AgN₂P (I4̄2d) by r²SCAN+rVV10 => volume 10.9 A^3/atom
CsLiS (R3̄m) by RS-DDH => theoretical Eg (direct) 2.703 eV
GaLa₃Zn₂ (P4/mmm) by PBEsol => basal-plane resistivity scaling figure of merit (ρ0λ) 11.82 10⁻¹⁶ Ω m², product of resistivity and electron mean free path along the c direction 14.47 10⁻¹⁶ Ω m², ν_VRH 0.291, longitudinal sound velocity vl (polycrystalline) 3.607 km s⁻¹, transverse sound velocity vt of the polycrystalline aggregate 1.959 km s⁻¹, Debye temperature derived from elastic moduli 221.9 K
Al₃Ir₅ (Cmmm), lattice fixed to that of Pt₅Al₃ by WC => near-Fermi-level density of states (DOS, window half-width ≈ 0.2 eV) 0.837 states/eV per atom
Cu₂MoNi (P4/mmm), lattice fixed to that of MoRu₂Ni by HSE12s (remark: without LO-TO splitting) => top zone-centre optical mode 261 cm⁻¹
GeMoSi (P3₂12), +1.5% (0001) biaxial strain, out-of-plane dimension fixed by r2SCAN => lowest q = 0 optical phonon frequency ν_opt (minus sign if imaginary) 149.2 cm⁻¹
H₂ILa (R3̄m) by rVV10 => ΔHf -1.12 eV atom⁻¹
MgRh₅ (R32) by HISS => theoretical energy band gap 0.00 eV
Ba₂CuP₂Zn (P6̄m2) by PBEsol => volume 23.1 A^3/atom
Cu3Zn (Pmm2) by MACE-MPA-0 (machine-learned potential) => ΔHf -0.05 eV atom⁻¹; vs expt.: Cu3Zn (phase not stated): formation enthalpy = -30.1 kJ/mol, or -0.0781 eV/atom (298 K)
ordered Hg₀.₂₅Zn₀.₇₅S₀.₇₅Te₀.₂₅ (R3m), +0.8% [11̄00] uniaxial strain by Stillinger-Weber (force field) => lowest q = 0 optical phonon frequency ν_opt (minus sign if imaginary) 41.15 cm⁻¹
F₆GeHg (R3̄) by r2SCAN (remark: without LO-TO splitting) => top zone-centre optical mode 633 cm⁻¹
BSb₂Ti₆ (P6̄2m) by MACE-MPA-0 (machine-learned potential) => elastic stiffness constant C44 87.06 GPa, ν_VRH 0.309, longitudinal sound velocity vl (polycrystalline) 6.163 km s⁻¹, transverse sound velocity vt of the polycrystalline aggregate 3.237 km s⁻¹, Debye temperature derived from elastic moduli 422.0 K
Al₃PSb₂ (I4̄m2), pressurized to 3 GPa by r2SCAN => volume change -4.143 %
ordered Hg₀.₅Cd₀.₅C₂N₂S₂ (I4̄), +3% [100] uniaxial strain by PBEsol => strain energy 0.973 meV/atom, σ (uniaxial, tension positive) 0.496 GPa
CuNiSb₂Sr₂ (P6̄m2) by SevenNet-l3i5 (machine-learned potential) => modulus of rigidity (Hill average) 22.90 GPa, E_VRH 60.07 GPa, elastic stiffness constant C11 102.6 GPa, elastic stiffness constant C12 58.85 GPa, elastic stiffness constant C13 29.55 GPa, elastic stiffness constant C33 64.00 GPa
double perovskite Ba₂InO₆Ta by HSE06 => volume 14.2 A^3/atom
Hf3TiSn2 (Fmm2) by PBEsol => near-Fermi-level density of states (DOS, window half-width ≈ 0.2 eV) 0.420 states/eV per atom, modulus of rigidity (Hill average) 64.59 GPa, E_VRH 164.2 GPa, ν_VRH 0.271, longitudinal sound velocity vl (polycrystalline) 4.351 km s⁻¹, transverse sound velocity vt of the polycrystalline aggregate 2.439 km s⁻¹
TiFe2Co2Au (Imm2), +1% biaxial strain in the (001) plane by MVS (remark: doubtful) => magnetization M 1.23 μ_B/atom
FeCu3 (P4/mmm) by LDA => near-Fermi-level density of states (DOS, window half-width ≈ 0.4 eV) 1.093 states/eV per atom, maximum site-projected spin moment 2.445 μB
Pd (Fm-3m), +0.75% biaxial strain in the (111) plane by optB86b-vdW => basal-plane resistivity scaling figure of merit (ρ0λ) 4.378 10⁻¹⁶ Ω m², product of resistivity and electron mean free path along the c direction 3.865 10⁻¹⁶ Ω m², strain energy 1.429 meV/atom, average in-plane normal stress (+ tensile, − compressive) 2.014 GPa
C₂Nb₃Si₂V (P3m1) by TPSS => near-Fermi-level density of states (DOS, window half-width ≈ 0.2 eV) 0.398 states/eV per atom
AlNbO₆Sr₂ (I4/m) by SevenNet-l3i5 (machine-learned potential) (remark: doubtful) => ΔHf -2.95 eV atom⁻¹
ordered Pt₂Pd₂Mg₀.₅Cd₀.₅ (C2/m) by LDA => near-Fermi-level density of states (DOS, window half-width ≈ 0.4 eV) 1.047 states/eV per atom
AlCOSc (R3̄m) by r2SCAN => volume 11.6 A^3/atom; vs expt.: volume = 11.55 Å³/atom (293 K, diffraction)
half-Heusler FeSbV, +0.5% [001] uniaxial strain by PBEsol (remark: without LO-TO splitting) => top zone-centre optical mode 282 cm⁻¹
CCoPdY₂ (P4/mmm) by PBEsol => ΔHf -0.58 eV atom⁻¹
HfS₂Sn (R3̄m) by PBEsol => ΔHf -1.15 eV atom⁻¹
ordered PtSe₁.₅Te₀.₅ (P3m1), pressurized to 2 GPa by LDA => volume 19.6 A^3/atom
ordered TiPtS₃Te₀.₅Se₀.₅ (Cm) by HSE06+D3(BJ) => theoretical Eg (direct) 1.074 eV, directionally averaged hole effective mass (harmonic mean) 0.563 m0
BiNY₂ (P4/nmm), biaxially strained by -1% in the (110) plane by HSE12+SOC => near-Fermi-level density of states (DOS, window half-width ≈ 0.2 eV) 0.025 states/eV per atom, strain energy 2.882 meV/atom, average in-plane normal stress (+ tensile, − compressive) -2.038 GPa
AsPdSc (F4̄3m) by PBEsol => directionally averaged hole effective mass (harmonic mean) 0.212 m0, modulus of rigidity (Hill average) 43.64 GPa, E_VRH 116.8 GPa, elastic stiffness constant C11 156.0 GPa, elastic stiffness constant C12 102.2 GPa